Computed values

CsCl-type MgPd by DFT (PBE) -> volume per atom 16.1 Å3/atom; vs measured: volume = 15.78 Å³/atom (diffraction)
In₆Se₇ in #11 by PET-OMat-S (machine-learned potential) -> volume per atom 27.2 Å3/atom; vs measured: In6Se7 (P21): volume = 25.55 Å³/atom (diffraction)
CdSnMgO3 in Pmm2 by DFT (PBEsol) -> volume per atom 17.0 Å3/atom
Ga₄N₃P in #187 by GFN1-xTB (tight binding) -> volume per atom 18.9 Å3/atom
InGa3N4 in P63mc by r2SCAN meta-GGA -> volume per atom 12.3 Å3/atom
MoMn₃O₈ in #10, -2% biaxial strain in the (001) plane by SevenNet-l3i5 (machine-learned potential) -> volume per atom 10.6 Å3/atom
WMoRu₆ in #187, +1% biaxial strain in the (0001) plane by DFT (PBEsol) -> volume per atom 14.0 Å3/atom
YGaAl₄N₆ in #8 by PET-MAD-S 1.6 (machine-learned potential) -> volume per atom 11.7 Å3/atom